Task: estimate the PET-OMAD-S (machine-learned potential) result for C15 LaPt$_2$ in Fd$\bar{3}$m.
Answer: polycrystalline P-wave velocity 3.833 km s⁻¹, speed of sound (shear waves, polycrystal) 1.937 km s⁻¹ and Debye temperature Θ$_D$ from the average sound velocity 239.8 K
Experiment gives it a Debye temperature of 236 K.

Task: estimate the DFT-r2SCAN result for AgZn2 in I4/mcm.
Answer: density of states N(E) averaged over approximately E$_F$ ± 0.2 eV 0.271 states/eV per atom

Task: estimate the PBEsol on HSE06 bands + spin-orbit coupling result for trigonal ordered Ga$_{0.5}$In$_{0.5}$N in P3m1.
Answer: isotropically averaged electron mobility μ$_e$ at 300 K 1697 cm²/Vs, ab-plane electron mobility μ$_e$ at T = 300 K 1599 cm²/Vs, μ$_e$,∥c (300 K) 1892 cm²/Vs, directionally averaged hole mobility at 300 K 48.32 cm²/Vs, basal-plane hole mobility at 300 K 55.95 cm²/Vs and 300 K hole mobility along the crystallographic c axis 33.05 cm²/Vs

Task: estimate the DFT-PBEsol result for cubic FeSbV in F$\bar{4}$3m.
Answer: volume per atom 15.6 Å³ per atom

Task: estimate the DFT-r2SCAN result for NaInO2 in P63/mmc.
Answer: calculated lowest direct bandgap 1.365 eV
Experimentally, NaInO2 (rhombohedral delafossite, R-3m) has a band gap of 3.9 eV (powder, diffuse reflectance spectroscopy).

Q: What does DFT-PBEsol give for antiperovskite InNNi$_3$ (remark: without LO-TO splitting)?
A: The highest optical phonon frequency at Γ is 540 cm^-1.

Task: estimate the DFT-PBEsol result for cubic ordered GaSb$_{0.75}$P$_{0.25}$ in P$\bar{4}$3m.
Answer: density ρ 5.343 g/cm3, mean nearest-neighbour (NN) spacing 2.502 Å, lattice parameter along the a axis 5.942 Å, average nearest-neighbor distance around Sb (CN = 4) 2.625 Å and average nearest-neighbor distance around P (CN = 4) 2.427 Å

Task: estimate the DFT-PBEsol result for tetragonal Se$_4$SrW in I4$_1$/a.
Answer: volume per atom 28.9 Å³ per atom